DFT results

formula	space group	method	result	experiment
rock-salt hafnium nitride	Fm$\bar{3}$m	DFT-r2SCAN	intraband plasma energy at the r2SCAN level 9.32 eV; ρ(300 K) for 8 nm × 8 nm wire from r2SCAN 21.9 μΩ-cm; phonon contribution to the resistivity at 77 K (Ziman formula, r2SCAN meta-GGA) 2.25 μΩ-cm; Drude mean free time of electrons at 300 K from the r2SCAN functional 3.6 fs; phonon-limited temperature coefficient of resistivity α (r2SCAN, 300 K) 0.399 % per K; ratio of the largest to the smallest principal resistivity calculated with r2SCAN 1.00	HfN (Fm-3m): plasma energy 8.09 eV (film, 295 K, Drude-Lorentz fit to published optical spectra)
aragonite-type strontium carbonate	-	HSE06+D3	frequency of the highest optical mode at Γ calculated with the HSE06 hybrid functional, neglecting LO–TO splitting 1614 cm-1; fraction of the total IR intensity in the strongest line (HSE06) 39 %; integrated molar absorption coefficient of the strongest IR line at the HSE06 level 1194 km/mol per formula unit; HSE06 total integrated infrared absorption intensity per unit volume 48.04 km/mol per Å³; wavenumber of the most intense infrared band calculated with HSE06 1511 cm-1	highest zone-centre phonon 1546 cm⁻¹ (298 K, Raman spectroscopy)